At the r2SCAN meta-GGA level, Mg2ScPt3 in P4/mmm shows a density of 11.55 g/cm³, a mean distance to the nearest neighbour of 2.764 Å, a lattice constant a of 3.307 Å, a lattice constant c of 8.924 Å and a mean distance from the Pt site to its 14 nearest neighbours of 2.954 Å.
According to r2SCAN meta-GGA, KMgSb in P4/nmm has a density of 3.207 g/cm³, a mean distance to the nearest neighbour of 3.157 Å, a lattice constant a of 4.819 Å, a lattice constant c of 8.259 Å and a mean distance from Sb to its 4 nearest neighbours of 2.920 Å. Experimentally, it has a = 4.812, c = 8.202 Å.